Calculated properties

When BiAsO₃ (P2₁/c) is calculated with r2SCAN+rVV10, the volume is 14.9 Å3/atom. When monoclinic Cr₃Te₄ is calculated with DFT (r2SCAN), the mass per unit volume is 6.30 g/cc, the energy above the convex hull of competing phases is -14 meV per atom, the E_coh per atom is 3.25 eV atom⁻¹ and the density of states at the Fermi level is 0.32 per eV per atom. When NbFeSn (F4̄3m) is calculated with DFT (r2SCAN), the volume is 18.3 Å3/atom. When MgCo2Ge (Fm-3m) is calculated with DFT (r2SCAN), the volume is 12.2 Å3/atom. We ran r2SCAN+rVV10 on Rb2Si4O9 (P31m) and found that its volume is 16.8 Å3/atom. We ran DFT (r2SCAN) on a (0001)-oriented surface of KHf₂N₃ (P3̄m1) and found that its vacuum work function is 1.69 eV. We ran DFT (r2SCAN) on Ti₂Ru₂PtTe (I4̄m2) and found that its mass per unit volume is 9.22 g/cc, its E_coh per atom is 5.61 eV atom⁻¹ and its density of states at the Fermi level is 0.334 per eV per atom. We ran hybrid DFT (HSE06) on CuGaSiTe₄ (I4̄) and found that its volume is 29.8 Å3/atom. When Ba₃PdO₄ (Pmmm) is calculated with DFT (r2SCAN), the mass per unit volume is 6.54 g/cc, the energy above the convex hull of competing phases is 0 meV per atom and the E_coh per atom is 5.03 eV atom⁻¹. We ran DFT (r2SCAN) on a (100)-oriented surface of full-Heusler Fe₂ZrSi (without spin polarization) (remark: may be polar) and found that its surface energy γ is 2.74 J/m2. When a (231)-oriented surface of Ca₆NiCu₅As₆ (Amm2) is calculated with DFT (r2SCAN) (remark: on the NiCu3As2 side of (231), next to Ni), the Ea(CH₄* dissociation, r2SCAN) is 0.59 eV, the r2SCAN activation energy for CH₄ dissociation from the gas phase is 0.41 eV and the transition-state (TS) energy for CH₄ splitting at the r2SCAN level is 0.41 eV. When AgCd₄Sc(BF₄)₄F₁₂ (P1̄) is calculated with HSEsol, the calculated band gap with SOC is 2.07 eV, the mass per unit volume is 3.60 g/cc and the energy above the convex hull of competing phases is 49 meV per atom. When BaHgSe2 (Cmc21) is calculated with DFT (r2SCAN), the incompressibility is 25 GPa. When a (101̄5)-oriented surface of Hf₇B₁₀N₂ (P6̄m2) is calculated with DFT (PBEsol), the surface energy γ is 3.13 J/m2. We ran hybrid DFT (HSE06) on Ca2Y2Mn2O9 (P321) and found that its calculated VBM–CBM gap is 3.88 eV. We ran DFT (r2SCAN) on a (100)-oriented surface of Ag₂GeS₃ (Cmc2₁) and found that its IP is 5.90 eV. When LiMnAl2 (P4/mmm) is calculated with DFT (r2SCAN), the total magnetic moment per atom is 0.00 μB/atom. When RbGeCl₃ (Pna2₁) is calculated with r2SCAN+rVV10, the ΔEf is -1.54 eV atom⁻¹. When K₈PdTa₇O₂₃F (P4mm) is calculated with r2SCANh, the calculated band gap with SOC is 1.45 eV, the mass per unit volume is 6.85 g/cc and the energy above the convex hull of competing phases is 37 meV per atom. When Ta₂CoIr₃ (I4₁md) is calculated with DFT (r2SCAN), the total magnetic moment per atom is 0.00 μB/atom. When Tl₂VF₇ (Fd3̄m) is calculated with hybrid DFT (HSE06), the calculated min. direct gap is 2.10 eV. We ran DFT (r2SCAN) on the (110) surface of ZrFeSb (F-43m) and found that its vacuum work function is 4.01 eV. We ran hybrid DFT (HSE06) on Tl₃InZr₂O₁₀ (Pmn2₁) and found that its calculated VBM–CBM gap is 1.87 eV. When a (010)-oriented surface of La₂Pt (Pnma) is calculated with DFT (r2SCAN), the vacuum work function is 2.78 eV. We ran DFT (PBEsol) on Hf₄NbC₄N (Cm) and found that its volume is 11.8 Å3/atom. We ran r2SCAN+rVV10 on Y₂Si₂O₇ (C2/c) and found that its ΔEf is -3.48 eV atom⁻¹. We ran DFT (r2SCAN) on the (0001) surface of Zr3W2N6 (R-3m) and found that its surface energy γ is 0.05 J/m2. When a (001)-oriented surface of BaMgC (P4/nmm) is calculated with DFT (r2SCAN), the vacuum work function is 2.21 eV. We ran DFT (r2SCAN) on ScBO₃ (Pnma) and found that its volume is 10.3 Å3/atom. Measurements on ScBO3 (R-3c) find a volume of 9.93 Å³/atom (diffraction). We ran DFT (r2SCAN) on Zn7Ge(SH)12F4 (C2) and found that its volume is 17.9 Å3/atom. We ran DFT (r2SCAN) on Ca3(PO4)2 (R-3) and found that its incompressibility is 112 GPa. Measurements on Ca3(PO4)2 (R-3m) find a bulk modulus of 100.2 GPa (powder, 300 K, synchrotron XRD in diamond-anvil cell to 40 GPa). When the (001) surface of Ir4GeSb3 (P21/m) is calculated with DFT (r2SCAN), the vacuum work function is 4.77 eV.